Simulation summary

TaPd8 (space group #139) by PBEsol (remark: without LO-TO splitting) → highest Γ-point phonon frequency 219 1/cm
orthorhombic CsPbBr3 (space group Pnma), -0.5% biaxial strain in the (010) plane by r²SCAN → harmonic mean of the directional hole effective masses 1.536 m₀, strain energy E_s 0.200 meV per atom, ⟨σ_∥⟩ (tension positive) -0.122 GPa [lab value: unstrained CsPbBr3 (Pnma): hole mass = 0.24 m_e (single crystal, angle-resolved photoelectron spectroscopy)]
Cs2SiF6 (space group Fm-3m) by PBEsol → calculated bandgap 7.20 eV
Nb3Ni2 (space group #194) by PBEsol → min. optical phonon freq. at Γ (imag. as negative) 70.93 1/cm
MgHg2Be2Se5 (space group #119) by PET-OMAD-S (machine-learned potential) → stiffness matrix element C44 16.85 GPa, Poisson's ratio (Hill) 0.357, polycrystalline P-wave velocity 3.695 km/s, S-wave velocity of the polycrystalline material 1.741 km/s, Debye characteristic temperature from elastic data 205.2 K
Pt5NiAg4 (space group #123) by AM05 (remark: doubtful: it includes the strain energy of another functional's geometry) → E_form 0.03 eV per atom
VAu2 (space group #63), under biaxial strain of +3.6% in the (010) plane, other dimensions fixed by PBEsol → average distance from each atom to its closest neighbor 2.775 Å, minimum first-shell distance around Au 2.775 Å, maximum distance from Au to its first-shell neighbors 2.948 Å
NbB4 (space group #71) by WC → near-Fermi-level density of states (DOS, window half-width ≈ 0.2 eV) 0.298 states/eV per atom
CaTa7O9 (space group #123), at the lattice parameters of BaTa7O9 by r²SCAN → average distance from each atom to its closest neighbor 2.135 Å, average Ca-site bond length (12 nearest neighbors) 2.876 Å
Mo2Cu3 (space group #129) by LDA → n at 193 nm 1.031
UIrGa5 (space group #123) by r2SCAN+SOC → near-Fermi-level density of states (DOS, window half-width ≈ 0.2 eV) 0.544 states/eV per atom
BeHgMgS3 (space group #44) by LDA → calculated smallest valence-to-conduction band gap at the same k-point 1.360 eV
Cu2Se (dicopper selenide) (space group #164) by optPBE-vdW (remark: doubtful) → mean carrier speed at the Fermi energy 4.580 10⁵ m/s
Zr3AlP (space group #63) by r²SCAN → calculated bandgap 0.00 eV
NaIn2GaI4 (space group P2/m) by GAM (remark: doubtful) → electron effective mass 0.35 m₀
Ge3Si6C (space group #44) by PET-OMAD-S (machine-learned potential) → E_form 0.19 eV per atom
GdCoGe3 (space group #107) by PET-OMat-S (machine-learned potential) → bulk modulus B_0 96 GPa
Ta2GaC MAX phase (space group P63/mmc), at 8 GPa by r²SCAN → (V − V_0)/V_0 -3.452 %
In7GaSe4S4 (space group #156), ε_[0001] = -0.75%, uniaxial by r2SCAN+D3(BJ) → V/N 27.2 Å^3/atom
CrTa4VB6 (space group #10) by r²SCAN → V/N 11.1 Å^3/atom
Ta5VPtSb (space group #25) by HSE06 → net magnetic moment μ 0.32 μB per atom
Cd3BeSeTe3 (space group P3m1) by PET-OMat-S (machine-learned potential) → V/N 31.2 Å^3/atom
Ni3Sb4 (space group #12) by MACE-MPA-0 (machine-learned potential) → Voigt–Reuss–Hill shear modulus 27.99 GPa, Young's modulus E in the Hill approximation 76.26 GPa, Poisson's ratio (Hill) 0.362, polycrystalline P-wave velocity 3.977 km/s, S-wave velocity of the polycrystalline material 1.848 km/s, Debye characteristic temperature from elastic data 231.4 K
La2NiSb (space group #62), ε_[001] = -2%, uniaxial by HSEsol → V/N 26.5 Å^3/atom
HgZn3Se3Te (space group #44) by Stillinger-Weber (force field) → V/N 25.5 Å^3/atom
AuSi4P2 (space group #12) by r²SCAN → E_form 0.11 eV per atom
MgCd2Sn2Se5 (space group R-3m) by PBEsol → stiffness matrix element C44 33.61 GPa, Poisson's ratio (Hill) 0.305, polycrystalline P-wave velocity 4.025 km/s, S-wave velocity of the polycrystalline material 2.130 km/s, Debye characteristic temperature from elastic data 247.3 K
TaCoNi2 (space group #123) by EAM (force field) → V/N 12.0 Å^3/atom
Ca2GeF8 (space group #12) by PBEsol (remark: doubtful) → harmonic mean of the directional hole effective masses 2.974 m₀
LaScAg2Cd2Sb4 (space group #156) by PBE0 → calculated smallest valence-to-conduction band gap at the same k-point 1.567 eV
NbW7 (space group #123) by r2SCAN+SOC → V/N 16.1 Å^3/atom
SrIn2SnO6 (space group #148) by PBEsol → E_form -1.97 eV per atom